DFT results

r²SCAN predicts that V4Ga2BC (space group Pm) has a volume per atom of 12.1 Å³ per atom. r²SCAN predicts that LiScTi2O6 (space group Pmc2_1) has a ΔEf of -3.38 eV per atom. PBEsol predicts that Va_Y (q = 0) (site 1 of 2) in NaY2AgSe4 (space group P2/m) (32-atom cell) (remark: doubtful: the moment doesn't fit the electron count, so bands are partly filled on this k-mesh) has a net spin magnetic moment per cell of 0.601 μB and a maximum atom-resolved spin moment of 0.076 μB. B1WC gives a neutral In vacancy (site 1 of 3) in In3Ga3AsSb5 (space group P3m1) (36-atom cell) (remark: doubtful) a net spin magnetic moment per cell of 0.500 μB and a maximum atom-resolved spin moment of 0.080 μB. PBEsol+DMFT predicts that the (110) surface of WMn2Si (space group Fm-3m) (4.1 Å film) has a largest paramagnetic-state d-shell local moment at long times of 0.945 μB, a maximum short-time (τ = 0) d-shell moment of 2.164 μB and a quasiparticle mass renormalization of 1.975. PBEsol+U gives MgCd2CuO4 (space group Cmmm) a magnetization M of 0.12 Bohr magnetons per atom. rMS-RPBEl gives Ta9As2Te16 (space group P1) (close pair) (remark: doubtful: it includes the strain energy of another functional's geometry) a pair association energy (negative favors association) of 0.171 eV. HSE06 predicts that a neutral Rh-on-Al antisite in Sc2Rh5AlB2 (space group P4/mbm) (40-atom cell, from the pure elements) (remark: doubtful: it includes the strain energy of another functional's geometry) has an E_form of 3.60 eV. r²SCAN+D3(BJ)-ATM gives FrVTe2 (space group C2/c) (remark: doubtful: it includes the strain energy of another functional's geometry) a ΔEf of -0.78 eV per atom. In experiments on undoped ScNbO4 (monoclinic wolframite-type, P2/c), the band gap is 4.8 eV (powder, UV-vis diffuse reflectance). HSE06 predicts that Li_Sc in wolframite-type ScNbO4 (1 in 8) has a calculated largest gap near EF of 3.128 eV, a calculated E_gap (HOMO-LUMO) of 1.868 eV, a net spin magnetic moment per cell of 2 μB and a maximum atom-resolved spin moment of 0.809 μB. rVV10 predicts that a sheet of V2CdCl6 (space group C2/m) (2 layers) (remark: not the ground state) has a cleaving energy of 0.27 J m-2. LDA gives Al_Si (site 1 of 3) in PtNi2Si3 (space group R3m) (1 in 12) a density of states within about 0.4 eV of the Fermi energy of 0.402 states/eV per atom. r²SCAN+D3(BJ)-ATM predicts that Pt3Se4Te2 (space group Cm) has a volume per atom of 22.3 Å³ per atom. PET-MAD-S 1.6 (machine-learned potential) gives LaYAg2 (space group Fm-3m) a ΔEf of -0.29 eV per atom. PBEsol gives the (11-20) facet of Co4Pd2Ni (space group R3m) (5.1 Å film) a magnetization M of 1.22 Bohr magnetons per atom. PBEsol gives Sr9LaPd4In2 (space group P1) (middle pair) a density of states within about 0.4 eV of the Fermi energy of 0.653 states/eV per atom and a pair association energy (negative favors association) of 0.035 eV. SOGGA predicts that a neutral C interstitial in Cu3Sn (space group I4/mmm) (32-atom cell, Sn-rich) (remark: doubtful: it includes the strain energy of another functional's geometry) has an E_form of 3.03 eV. PBEsol+DMFT gives the (100) facet of AgCuF3 (space group Pnma) (5.5 Å film) a largest paramagnetic-state d-shell local moment at long times of 0.953 μB and a maximum short-time (τ = 0) d-shell moment of 0.983 μB. HSEsol predicts that the (110) facet of MnCoPtGa (space group F-43m) (8.4 Å film) has a density of states within about 0.2 eV of the Fermi energy of 0.279 states/eV per atom, a spin polarization near the Fermi level of -7.67 % and a maximum atom-resolved spin moment of 4.277 μB. EV93 predicts that RbZnI3 (space group C2/m) has a calculated band-gap energy of 3.67 eV. TM predicts that the (010) surface of CaMgAuIn (space group Cmc21) (10.4 Å film) has a work function Φ of 2.87 eV. PET-OMAD-S (machine-learned potential) gives Pt2CuAl (space group Pmmm) a volume per atom of 13.6 Å³ per atom. r²SCAN+rVV10 predicts that the (101) facet of LaYAu4 (space group P4/mmm) (10.4 Å film) has a γ_surf of 1.41 J m-2. r²SCAN+D3(BJ) gives SnGeBi4Se8 (space group Cm) a unit-cell edge length a of 26.99 Å, a unit cell dimension b of 4.105 Å, a c lattice constant of 7.113 Å, a density ρ of 7.018 g/cm^3, an average nearest-neighbor distance of 2.819 Å and an angle β between the conventional lattice vectors a and c of 95.03 deg.